3C-AlN (+2.25% shear strain between [110] and [001]) was studied in MEAM (force field), where its strain energy Es equals 1.613 meV atom⁻¹ and its shear stress τ equals 2.212 GPa.
Ca2VI6 (P-31m) was studied in HSE06+D3, where its mean atomic volume equals 39.3 Å³ per atom.
Cd3ZnO4 (Cmmm) was studied in r2SCAN0, where its calculated min. direct gap equals 1.940 eV. When Cd3ZnO4 (alloy, Fm-3m) is measured, the optical gap is 2.8 eV.
Sr6SSe3Te2 (C2/m) was studied in r2SCAN, where its mean bond length between the Sr site and its 6 nearest neighbours equals 3.195 Å.
Within r2SCAN, CGe₂Si₃ (I4̄m2) is found to have a lattice parameter along the a axis of 3.623 Å, a cell parameter along the c axis of 15.62 Å, a density of 3.913 g/cc and an average nearest-neighbor distance of 2.193 Å.
MgSc2HfN4 (P2/m) (+3% uniaxial strain along [100]) was studied in r2SCAN, where its lattice parameter along the a axis equals 5.626 Å, its cell parameter along the b axis equals 3.165 Å, its cell parameter along the c axis equals 5.482 Å, its density equals 6.313 g/cc, its average nearest-neighbor distance equals 2.235 Å and its d_min(Sc–first shell) equals 2.226 Å.
Within WC, Ba₂IN (R3̄m) (remark: doubtful: it includes the strain energy of another functional's geometry) is found to have an enthalpy of formation of -1.21 eV/atom.
Be₂CdTe₆Zn₃ (P1) was studied in PBEsol, where its me* equals 0.14 m_e.
Within PBEsol, PtAuAl4 (P4/mmm) (remark: doubtful: the k-mesh, or the interpolation on it, may be too coarse) is found to have a highest Γ-point phonon frequency of the simulation cell of 335.3 cm^-1.
Within r2SCAN+rVV10, AuBaGe (P6₃/mmc) is found to have an electronic DOS in a window of about ±0.2 eV centered on the Fermi energy of 0.782 states/eV per atom.
Within r2SCAN, Ta₃Te₂ (I4/mmm) is found to have an electronic DOS in a window of about ±0.4 eV centered on the Fermi energy of 0.510 states/eV per atom.
Within vdW-DF-C09, BaMg2As2 (I4/mmm) (on the lattice of BaMg2P2) is found to have a calculated energy band gap of 0.50 eV.
Within r2SCAN, CInTi₂Y (P4/mmm) is found to have a mean atomic volume of 17.9 Å³ per atom.
LaZnGa (Imm2) was studied in N12, where its enthalpy of formation equals -0.59 eV/atom.
Within r2SCAN+D4, chalcopyrite-type CuN₂P (-3.6% uniaxial strain along [001], other dimensions held) is found to have a calculated energy band gap of 2.02 eV.
Within HSE06, Ca3InO (Pm-3m) is found to have a mean atomic volume of 23.2 Å³ per atom.
Within PBEsol, AsCaLi (P6̄m2) is found to have a compression modulus of 45 GPa.
ordered Ga₀.₅Al₀.₅N (R3m) (+0.5% uniaxial strain along [11-20]) was studied in PBEsol on HSE06 bands with spin–orbit coupling (remark: doubtful: the differences between the cells may be largely numerical noise or rounding), where its one-third of the trace of the electron mobility tensor at 300 K equals 1458 cm²/Vs and its μe along the stress axis at 300 K equals 1532 cm²/Vs. In experiments on Ga0.5Al0.5N (alloy, P63mc), the electron mobility is 74 cm²/(V s) (film, 4.4e+18 carriers per cm³, n-type, Si-In co-doped).
Within PET-OMat-S (machine-learned potential), Cl₆Cs₂LiSc (P3̄m1) is found to have an enthalpy of formation of -2.25 eV/atom.
MgCN2 (R-3m) (+2.25% shear strain between [11-20] and [1-100]) was studied in QSGW, where its calculated min. direct gap equals 7.421 eV.
CHf₂NNb₂ (Cmmm) was studied in r2SCAN, where its electronic DOS in a window of about ±0.2 eV centered on the Fermi energy equals 0.454 states/eV per atom, its direction-averaged Drude plasma frequency equals 4.226 eV and its product of resistivity and electron mean free path, averaged over directions equals 13.93 10⁻¹⁶ Ω m².
Bi₂CaSrZn (Cmc2₁) was studied in PET-OMat-S (machine-learned potential), where its mean atomic volume equals 32.1 Å³ per atom.
Within PET-OMAD-S (machine-learned potential), Zr2SiGeO8 (I-4m2) is found to have a VRH shear modulus G of 89.32 GPa, a Young's modulus (Voigt–Reuss–Hill average) of 234.0 GPa, a highest Γ-point phonon frequency of the simulation cell of 950.0 cm^-1, an excess enthalpy over a mechanical mixture of I41/amd ZrSiO₄ and I41/amd ZrGeO₄ of 5.696 meV atom⁻¹, a VRH Poisson's ratio of 0.310 and an aggregate compressional wave velocity VP of 8.027 km/s.
WAlO4 (P21/c) was studied in HSEsol, where its mean atomic volume equals 9.9 Å³ per atom. In experiments on WAlO4 (C2/m), the volume is 9.78 Å³/atom (diffraction).
Within PET-OMat-S (machine-learned potential), GeTa (I4₁md) is found to have a lowest optical phonon frequency at Γ (imaginary shown as negative) of 90.33 cm^-1.
PtTa₂Zr₂ (I4/mmm) was studied in PET-OMAD-S (machine-learned potential), where its lowest optical phonon frequency at Γ (imaginary shown as negative) equals 79.65 cm^-1.
Cd₅PbSTe₅ (R3) was studied in PBEsol+D3(BJ), where its excess enthalpy over a mechanical mixture of R3 PbCd₅S₆ and R3 PbCd₅Te₆ equals 10.56 meV atom⁻¹.
CuSe₂Y (R3̄m) was studied in PBEsol, where its elastic stiffness constant C44 equals -0.88 GPa.
AlAsHNa (P6₃mc) (+2% uniaxial strain along [11-20], other dimensions held) was studied in G0W0+BSE, where its refractive index n at 589 nm with electron-hole interaction equals 2.823.
Within r2SCAN, rock-salt NY (+1% biaxial strain in the (001) plane) (remark: without LO-TO splitting) is found to have a top zone-centre optical mode of 230 cm^-1.
Within DSH, RbLiSeO4 (F-43m) is found to have a calculated min. direct gap of 9.157 eV.
O₅V₂ (P1̄) (+1% uniaxial strain along [100]) was studied in PET-OMat-S+D3(BJ) (machine-learned potential), where its mean atomic volume equals 13.3 Å³ per atom. Experiment gives unstrained O5V2 (Pmmn) a volume of 12.80 Å³/atom (292 K, diffraction).